Simulation summary

Within PET-OMat-S (machine-learned potential), Gd2NiAl4Si2 (I4/mmm) is found to have an atomic volume of 18.3 Å³/atom.
ordered NbSe0.5S0.5 (Cm) (ε_biax = -2% in the (001) plane) was studied in AM05, where its density of states within about 0.4 eV of the Fermi energy equals 0.631 states/eV per atom.
vacancy-ordered double perovskite Rb2SeBr6 was studied in r²SCAN, where its G_H equals 7.67 GPa, its aggregate Young's modulus Y (VRH) equals 19.52 GPa, its single-crystal elastic constant C11 equals 21.56 GPa, its single-crystal elastic constant C12 equals 10.59 GPa and its single-crystal elastic constant C44 equals 9.61 GPa.
CaBr2 (Pnma) was studied in r²SCAN, where its atomic volume equals 33.9 Å³/atom. When CaBr2 (Pnnm) is measured, the volume is 32.74 Å³/atom (diffraction).
Within GGA-PBEsol, Mn7Al2O6 (C2/m) is found to have a density of states within about 0.4 eV of the Fermi energy of 0.484 states/eV per atom, a spin polarization ratio near the Fermi energy of -18.45 % and a maximum local spin moment of 3.088 Bohr magnetons.
Co6CuAg (Pmm2) (at 2.5 GPa) was studied in GGA-PBEsol, where its theoretical E_g equals 0.00 eV.
Within WC, rhombohedral CoLa2MnO6 is found to have a heat of formation of -2.66 eV per atom.
Within r²SCAN, RbHg2GaTe4 (I222) (on the lattice of RbHg2InTe4) is found to have a θ_D^el of 110.5 K.
Within GGA-PBEsol, MnAg5 (Cmmm) (remark: without LO-TO splitting) is found to have a highest optical phonon frequency at Γ of 185 1/cm.
Co3CuAl2 (P3m1) (at p = 4.5 GPa) was studied in PBEsol+DMFT, where its largest long-lived d-shell local moment in the paramagnetic state equals 0.516 Bohr magnetons, its instantaneous d-shell moment (maximum over sites) equals 1.503 Bohr magnetons and its ratio of the quasiparticle effective mass to the band mass equals 1.778.
BeCd5Te6 (P3m1) was studied in rVV10, where its theoretical E_g equals 0.62 eV.
Sr2AuCd3 (Imm2) was studied in WC, where its atomic volume equals 26.9 Å³/atom.
Within HSE, WTa5Ag2 (P-4m2) is found to have a lowest optical-branch frequency at the BZ center (negative for an imaginary mode) of -44.49 1/cm.
BaMn2PBi (I4mm) was studied in GGA-PBEsol (remark: not the ground state), where its density of states within about 0.2 eV of the Fermi energy equals 0.757 states/eV per atom, its spin polarization ratio near the Fermi energy equals -18.85 %, its maximum local spin moment equals 2.013 Bohr magnetons and its orbital magnetic moment of the most magnetic element equals 0.050 Bohr magnetons.
Within PET-OMat-S (machine-learned potential), Co5NiIn6 (Cmmm) is found to have a lowest optical-branch frequency at the BZ center (negative for an imaginary mode) of 69.17 1/cm.
Within r²SCAN, SrMg2Ir4Si4 (I-42m) (at p = 2.5 GPa) is found to have an atomic volume of 17.6 Å³/atom.
Within PET-OMat-S (machine-learned potential), BiTe (Fm-3m) (ε_biax = +0.75% in the (001) plane) is found to have an atomic volume of 34.4 Å³/atom. When unstrained BiTe (Fm-3m) is measured, the volume is 33.85 Å³/atom (diffraction).
NbPd2Al (P63/mmc) was studied in HSE, where its theoretical E_g equals 0.00 eV.
Within PET-OMAD-S (machine-learned potential), Sc5Ag4Zn (P4/mmm) (-1.5% uniaxial deformation along [110]) is found to have a strain energy of 1.202 meV/atom and a tension-positive uniaxial stress of -1.331 GPa.
Within HSE, Ti6Ga2O (Fm-3m) is found to have a heat of formation of -0.93 eV per atom.
HfNi4S4 (I-42m) was studied in GGA-PBEsol, where its lowest optical-branch frequency at the BZ center (negative for an imaginary mode) equals 78.48 1/cm.
Within GGA-PBEsol, TiPdAu (I4mm) (-3% uniaxial deformation along [110]) is found to have an atomic volume of 15.5 Å³/atom.
Zn2CdTe3 (Cmc21) was studied in GGA-PBEsol, where its effective mass of electrons equals 0.08 m0.
Ca3Ga2O6 (I4/mmm) (-1% uniaxial deformation along [100]) was studied in PET-OMat-S (machine-learned potential), where its atomic volume equals 12.7 Å³/atom.
TaRhCo2 (P4/mmm) was studied in GGA-PBEsol, where its θ_D^el equals 482.7 K.
NaAl2TaO6 (R-3) was studied in r²SCAN, where its atomic volume equals 10.9 Å³/atom.
Within GGA-PBEsol, Ag2CuAu2 (I4mm) (remark: doubtful) is found to have a density of states within about 0.2 eV of the Fermi energy of 0.257 states/eV per atom.
AlB4Sb5 (Imm2) was studied in GGA-PBEsol, where its heat of formation equals 0.37 eV per atom.
Within PET-OMat-S (machine-learned potential), AgSn2Te3 (Immm) is found to have an atomic volume of 29.7 Å³/atom.
Within r2SCAN+rVV10, Cs4Au2PBi (Amm2) is found to have a direction-averaged hole mass m_h (harmonic mean) of 1.002 m0 and an optical transition energy (median) of 3.374 eV.
C16H4Cl4N4 (P-1) (+1% biaxial strain in the (010) plane) was studied in vdW-DF-C09, where its theoretical direct band gap equals 1.611 eV.
Within Stillinger-Weber (force field), 4H-ZnS (P63mc) (-1% uniaxial deformation along [0001]) is found to have a strain energy of 0.407 meV/atom and a tension-positive uniaxial stress of -0.675 GPa.